Crystal, Space group, Case, observed, Theory, Remark, Result
Ru2SrBaO6, #44, (001) in-plane biaxial strain of +1%, -, SevenNet-l3i5 (machine-learned potential), -, strain energy per atom 1.973 meV/atom; average in-plane stress (tensile positive) 2.414 GPa
MnS, #166, (0001) in-plane biaxial strain of -1.2%, "unstrained MnS (α, Fm-3m): ordered moment = 5 μB (for Mn, low temperature, neutron diffraction)", r2SCAN meta-GGA, -, largest atomic spin magnetic moment 4.256 μB
CuPt-ordered Ga0.5Al0.5As, #160, -, -, DFT (PBEsol), -, bulk modulus B 71 GPa
Ni2Ge, #194, pressurized to 10 GPa, -, DFT-LDA, -, volume per atom 11 Å^3/atom
Cu2BaPAs, #107, -, -, DFT (PBEsol), -, volume per atom 19 Å^3/atom
Al2GaScN4, #111, under +0.75% shear between [001] and [100], -, DFT (PBEsol), doubtful, reciprocal of the direction-averaged inverse hole effective mass 2.551 mₑ
S, Pm-3m, -, "S (α, orthorhombic, Fddd): Debye temperature = 527 K (298 K)", r2SCAN meta-GGA, doubtful, longitudinal wave velocity of the polycrystalline aggregate 6.039 km s⁻¹; polycrystalline shear wave velocity 2.340 km s⁻¹; Debye temperature from elastic constants 307.6 K
TlBiS2, R-3m, +1.5% biaxial strain in the (0001) plane, -, r2SCAN meta-GGA, -, strain energy per atom 2.695 meV/atom; average in-plane stress (tensile positive) 1.122 GPa
hexagonal ZnSe, -, (0001) in-plane biaxial strain of +1.5%, -, DFT (PBEsol), -, lowest optical phonon frequency at Γ (imaginary shown as negative) 50.54 cm⁻¹
hcp Sc, P63/mmc, -, volume = 24.81 Å³/atom (diffraction), r2SCAN meta-GGA, -, volume per atom 25 Å^3/atom
InGd2, #194, -, -, DFT (PBEsol), -, total magnetic moment per atom 5.0 Bohr magnetons per atom
NbBr4, #12, (100) in-plane biaxial strain of +4.5%, "unstrained NbBr4 (C2/m): volume = 28.93 Å³/atom (298 K, diffraction)", r²SCAN+D3(BJ), -, volume per atom 30 Å^3/atom
Sb2SeTe2, -, "sheet, +3% uniaxial strain along a shortest lattice vector, other dimensions held", -, DFT (PBEsol), -, reciprocal of the direction-averaged inverse hole effective mass 0.426 mₑ
3C-GaP, -, -, "smallest direct gap = 2.78 eV (zincblende, 300 K, at zone centre)", PBE0, -, theoretical smallest direct gap 3.421 eV
CeMg2Si2-type Pd2BaAs2, -, -, -, DFT-LDA, -, N(E) within ~0.2 eV of EF 0.410 states/eV per atom
ScNbO4, P-4m2, -, "ScNbO4 (P2/c): optical gap = 4.8 eV (from a fit with excitons, not a Tauc plot, at room temperature, by diffuse reflectance, on a powder)", HSE06 hybrid DFT, -, theoretical smallest direct gap 3.549 eV